formula; space group; method; remark; net moment [μB/atom]; experiment
orthorhombic LiGe2N3; Cmc21, no. 36; HSE06+D3; -; 0.00; -
monoclinic Ca4Ir3O10; P21/c, no. 14; DFT (r2SCAN); the magnetic order is undecided; 0.06; -
NaGa3Ge; I4mm; r²SCAN+rVV10; -; 0.00; -
rosiaite-type MnSb2O6; -; DFT (r2SCAN); -; 0.00; saturation moment per atom 0.5444 μB (powder, in a saturating field, 2.4 K, pulsed-field magnetisation up to 25 T)
rhombohedral TiVO3; R-3, no. 148; DFT (r2SCAN); -; 0.00; -
tetragonal Hg3BeS4; I-42m, no. 121; DFT (r2SCAN); -; 0.00; -
tetragonal Ta2MoIr; P42/mmc, no. 131; DFT (r2SCAN); -; 0.00; -
orthorhombic GaSbO4; Cmmm, no. 65; hybrid DFT (HSE06); -; 0.00; -
tetragonal MnFeGa; P4/mmm, no. 123; DFT (r2SCAN); -; 1.85; -
tetragonal ZrSiS; P4/nmm, no. 129; r²SCAN+rVV10; -; 0.00; -
trigonal ScSiTe3; P-31m, no. 162; r²SCAN+rVV10; -; 0.00; -
Y6RuZn5; Cmmm; DFT (r2SCAN); -; 0.00; -
cubic Ac2CdZn; Fm-3m, no. 225; DFT (r2SCAN); -; 0.00; -
tetragonal NiIr2; I4/mmm, no. 139; DFT (r2SCAN); -; 0.00; -
LaTa2Ir2; I4/mmm; DFT (r2SCAN); -; 0.00; -
FePd2; I4/mmm; DFT (r2SCAN); -; 1.30; -
cubic Ir2BeGa; Fm-3m, no. 225; DFT (r2SCAN); -; 0.00; -
orthorhombic BaPt2Al; Pnma, no. 62; DFT (r2SCAN); -; 0.00; -
tetragonal PtCu2Zn; P4/mmm, no. 123; DFT (r2SCAN); -; 0.00; -
monoclinic Bi3TeSe6; P21/m, no. 11; r²SCAN+rVV10; -; 0.00; -
Sc3Al; P63/mmc; DFT (PBEsol); the magnetic order is undecided; 0.07; -
monoclinic La24Al7RhO48; Cm, no. 8; DFT (PBEsol); the magnetic order is undecided; 0.03; -
cubic Mn3Co8Si5; Pm-3m, no. 221; DFT (r2SCAN); -; 1.06; -
tetragonal Ti2Pd5Ag4Pb; P4/mmm, no. 123; DFT (r2SCAN); -; 0.00; -